DFT results

hexagonal Ca6La6O3(BO3)8 (space group P-62m) by DFT-r2SCAN => volume 12.3 Å³ per atom
ZnSiO3 ilmenite by r2SCAN+rVV10 => volume 8.9 Å³ per atom; vs expt.: ZnSiO3 (C2/c): volume 11.05 Å³/atom (diffraction)
cubic Li-Mg-In compound LiMgIn2 (space group F-43m) by DFT-PBEsol => volume 21.9 Å³ per atom
tetragonal cesium gold fluoride (CsAuF3) (space group I4/mmm) by r2SCAN+rVV10 => volume 19.7 Å³ per atom
rhombohedral Cd3TeO6 (space group R-3) by r2SCAN+rVV10 => volume 13.4 Å³ per atom
orthorhombic barium mercury sulfide (BaHgS2) (space group Cmc21) by vdW-DF-cx => volume 26.8 Å³ per atom; vs expt.: BaHgS2 (Pmc21): volume 27.86 Å³/atom (296 K, diffraction)
orthorhombic Hf2N2S (space group Immm) by DFT-r2SCAN => volume 16.6 Å³ per atom
Rb2SnF6 (space group P-3m1) by DFT-r2SCAN => volume 16.8 Å³ per atom
BaAcPt2Sb2 (space group P-3m1) by DFT-PBEsol => volume 27.7 Å³ per atom
Al2VO4(PO4) (space group P-4) by DFT-r2SCAN => volume 17.1 Å³ per atom
AgO (space group P21/c) by DFT-r2SCAN => volume 13.5 Å³ per atom; vs expt.: volume 13.33 Å³/atom (diffraction)
rhombohedral vanadium rhenium osmium silicide (V3Re3OsSi) (space group R-3m) by DFT-PBEsol => volume 13.3 Å³ per atom
cubic Pa-Sc-Cd compound PaSc3Cd4 (space group Im-3m) by DFT-r2SCAN => volume 23.5 Å³ per atom
trigonal rubidium scandium tungsten oxide (RbScW2O8) (space group P-3m1) by DFT-r2SCAN => volume 18.5 Å³ per atom
rhombohedral ordered Cd0.5Zn0.5TiO3 (space group R3) by DFT-r2SCAN => volume 10.8 Å³ per atom
rhombohedral potassium gold fluoride (KAuF2) (space group R-3m) by DFT-r2SCAN => volume 21.9 Å³ per atom
hexagonal calcium magnesium boride (CaMg3B4) (space group P-6m2) by DFT-PBEsol => volume 13.5 Å³ per atom
hexagonal Y-Ir compound YIr2 (space group P63/mmc) by DFT-r2SCAN => volume 17.8 Å³ per atom; vs expt.: YIr2 (Fd-3m): volume 17.75 Å³/atom (diffraction)
SbAsTe3 (space group P-3m1) by optB86b-vdW => volume 30.8 Å³ per atom
Pb3Zn17S17 (space group P3m1) by DFT-r2SCAN => volume 20.8 Å³ per atom
tetragonal sodium zinc phosphide (NaZnP) (space group P4/nmm) by vdW-DF3-opt2 => volume 18.5 Å³ per atom
trigonal Ba2H2BrF (space group P3m1) by r2SCAN+rVV10 => volume 21.6 Å³ per atom
hexagonal Pa-Pt-Cd compound Pa3Pt2Cd4 (space group P-62m) by DFT-r2SCAN => volume 22.7 Å³ per atom
rhombohedral lithium osmium hydride (Li4OsH6) (space group R-3c) by DFT-r2SCAN => volume 9.0 Å³ per atom